Zn4OTe2S (P-42m) was studied in r2SCAN, where its D(E) averaged from about 0.4 eV below to about 0.4 eV above EF equals 0.093 states/eV per atom and its ΔE_mix vs. P-43m Zn₄OS₃ and P-43m Zn₄OTe₃ equals 44.78 meV atom⁻¹. Within r2SCAN, hexagonal close-packed Re is found to have a D(E) averaged from about 0.4 eV below to about 0.4 eV above EF of 0.811 states/eV per atom, a Voigt–Reuss–Hill shear modulus of 179.8 GPa, an E_VRH of 468.6 GPa, an elastic stiffness c11 of 648.0 GPa, an elastic stiffness c12 of 305.6 GPa and an elastic stiffness c13 of 239.5 GPa. Experiment gives it a shear modulus of 179 GPa (polycrystal, 293 K), a Young's modulus of 460 GPa (hcp, 293 K, in tension), a C11 of 616 GPa (single crystal), a C12 of 275.3 GPa (hexagonal, single crystal, 298 K) and a C13 of 206 GPa (single crystal, 300 K). Within HSE06, CdPbSe2 (P4/mmm) is found to have a D(E) averaged from about 0.4 eV below to about 0.4 eV above EF of 0.111 states/eV per atom, a highest Γ-point phonon frequency of the simulation cell of 114.9 cm^-1 and a ΔE_mix vs. Fm-3m PbSe and Fm-3m CdSe of 63.37 meV atom⁻¹. Within WC, Nb₁₀GaGe (C2/m) is found to have a D(E) averaged from about 0.4 eV below to about 0.4 eV above EF of 0.886 states/eV per atom. Within optPBE-vdW, FeSn4 (I4/mmm) is found to have a D(E) averaged from about 0.4 eV below to about 0.4 eV above EF of 0.701 states/eV per atom. Ru₂CuAl₃ (P2/m) was studied in LDA, where its D(E) averaged from about 0.4 eV below to about 0.4 eV above EF equals 0.317 states/eV per atom. Within PBEsol, RuAu (Fddd) is found to have a D(E) averaged from about 0.4 eV below to about 0.4 eV above EF of 1.077 states/eV per atom and a highest Γ-point phonon frequency of the simulation cell of 217.0 cm^-1. Nb₂CN (Imm2) was studied in r2SCAN, where its D(E) averaged from about 0.4 eV below to about 0.4 eV above EF equals 0.486 states/eV per atom, its highest Γ-point phonon frequency of the simulation cell equals 622.5 cm^-1 and its ΔE_mix vs. P-6m2 NbN and P-6m2 NbC equals -31.63 meV atom⁻¹. Within LDA, Ti₂RuSi₂ (C2/m) is found to have a D(E) averaged from about 0.4 eV below to about 0.4 eV above EF of 0.734 states/eV per atom. Within LDA (VWN), FeCo₂In₂Ga₂ (Fmmm) (remark: doubtful: the cells may be in different spin or electronic states, so their differences needn't come from the stated change) is found to have a D(E) averaged from about 0.4 eV below to about 0.4 eV above EF of 0.782 states/eV per atom. Within rVV10, TiMoS₄ (Pm) is found to have a D(E) averaged from about 0.4 eV below to about 0.4 eV above EF of 0.621 states/eV per atom. MoSSe (Pnma) (on the lattice of ZrSSe) was studied in PBEsol, where its D(E) averaged from about 0.4 eV below to about 0.4 eV above EF equals 0.837 states/eV per atom. Within PBEsol, AuCu (C2/m) is found to have a D(E) averaged from about 0.4 eV below to about 0.4 eV above EF of 0.294 states/eV per atom. rock-salt LaP was studied in PBEsol, where its D(E) averaged from about 0.4 eV below to about 0.4 eV above EF equals 0.210 states/eV per atom, its Voigt–Reuss–Hill shear modulus equals 46.45 GPa, its E_VRH equals 116.3 GPa, its elastic stiffness c11 equals 181.5 GPa, its elastic stiffness c12 equals 26.52 GPa and its elastic stiffness c44 equals 32.55 GPa. Within LDA, Ti2Mo2S5Te3 (P3m1) (+2.25% uniaxial strain along [1-100]) is found to have a D(E) averaged from about 0.4 eV below to about 0.4 eV above EF of 0.481 states/eV per atom. Zr₂Ag (Immm) was studied in r2SCAN, where its D(E) averaged from about 0.4 eV below to about 0.4 eV above EF equals 0.683 states/eV per atom and its highest Γ-point phonon frequency of the simulation cell equals 210.3 cm^-1. Within HSE06, YZrSn₂ (Pm) is found to have a D(E) averaged from about 0.4 eV below to about 0.4 eV above EF of 0.354 states/eV per atom and a highest Γ-point phonon frequency of the simulation cell of 212.8 cm^-1. Mg₄Sc₃Ag (Im-3m) was studied in SCAN, where its D(E) averaged from about 0.4 eV below to about 0.4 eV above EF equals 0.827 states/eV per atom. CaGe2As2 (C2/m) was studied in r2SCAN+rVV10, where its D(E) averaged from about 0.4 eV below to about 0.4 eV above EF equals 0.081 states/eV per atom and its highest Γ-point phonon frequency of the simulation cell equals 230.8 cm^-1. Cu4Ni2Sn3Sb3 (R32) was studied in optB88-vdW, where its D(E) averaged from about 0.4 eV below to about 0.4 eV above EF equals 0.409 states/eV per atom. Within PBEsol, InB₅P₄As₂ (P3m1) is found to have a D(E) averaged from about 0.4 eV below to about 0.4 eV above EF of 0.159 states/eV per atom. ordered PtAl₀.₅Ga₀.₅Ge (P-4m2) was studied in PBEsol, where its D(E) averaged from about 0.4 eV below to about 0.4 eV above EF equals 0.308 states/eV per atom and its ΔE_mix vs. F-43m PtAlGe and F-43m PtGaGe equals 0.181 meV atom⁻¹. Within optB88-vdW, HfZrSi (Ima2) is found to have a D(E) averaged from about 0.4 eV below to about 0.4 eV above EF of 0.527 states/eV per atom and a ΔE_mix vs. I4/mcm Hf₂Si and I4/mcm Zr₂Si of 2.920 meV atom⁻¹. Within r2SCAN+D3(BJ), HfTi₂Au₉ (P-3m1) is found to have a D(E) averaged from about 0.4 eV below to about 0.4 eV above EF of 0.883 states/eV per atom, a degree of spin polarisation around EF of 30.92 %, a largest single-site spin moment (m_max) of 1.485 μB and a ΔE_mix vs. Pm-3m TiAu₃ and Pm-3m HfAu₃ of -3.409 meV atom⁻¹. ScHf₃Ti₂ (Amm2) was studied in r2SCAN+SOC, where its D(E) averaged from about 0.4 eV below to about 0.4 eV above EF equals 0.905 states/eV per atom and its ΔE_mix vs. P-62m ScTi₅ and P-62m ScHf₅ equals 27.31 meV atom⁻¹. ordered Hf₀.₅Ti₂.₅Fe₂Ni (I4/mmm) was studied in PBEsol, where its D(E) averaged from about 0.4 eV below to about 0.4 eV above EF equals 0.940 states/eV per atom, its Voigt–Reuss–Hill shear modulus equals 65.97 GPa, its E_VRH equals 177.6 GPa, its highest Γ-point phonon frequency of the simulation cell equals 309.2 cm^-1, its ΔE_mix vs. P4/mmm Hf₃Fe₂Ni and P4/mmm Ti₃Fe₂Ni equals 24.15 meV atom⁻¹ and its Poisson's ratio from the Hill-averaged bulk and shear moduli equals 0.346. LaMn₂Ge₂N (Cmmm) (+2% (001) biaxial strain, out-of-plane dimension fixed) was studied in PBEsol, where its D(E) averaged from about 0.4 eV below to about 0.4 eV above EF equals 0.659 states/eV per atom, its highest Γ-point phonon frequency of the simulation cell equals 480.8 cm^-1, its largest single-site spin moment (m_max) equals 2.272 μB, its E_strain equals 11.10 meV atom⁻¹ and its mean in-plane stress σ∥ (positive = tensile) equals 5.762 GPa. Within MS-B86bl, Mg3Co4Si4 (I-43m) is found to have a D(E) averaged from about 0.4 eV below to about 0.4 eV above EF of 0.426 states/eV per atom. Within v2-sregTM, HfWMo₂Te₈ (C2) is found to have a D(E) averaged from about 0.4 eV below to about 0.4 eV above EF of 0.552 states/eV per atom. Within r2SCAN, In₂NAs (P3m1) is found to have a D(E) averaged from about 0.4 eV below to about 0.4 eV above EF of 0.116 states/eV per atom. Within LDA, HfMoS₄ (C2/c) is found to have a D(E) averaged from about 0.4 eV below to about 0.4 eV above EF of 0.480 states/eV per atom. Within rMS-RPBEl, CuAu-I-type MnPt is found to have a D(E) averaged from about 0.4 eV below to about 0.4 eV above EF of 0.418 states/eV per atom and a largest single-site spin moment (m_max) of 3.876 μB. Experiment gives it an ordered moment of 4.3 μB (tetragonal, for Mn, 290 K).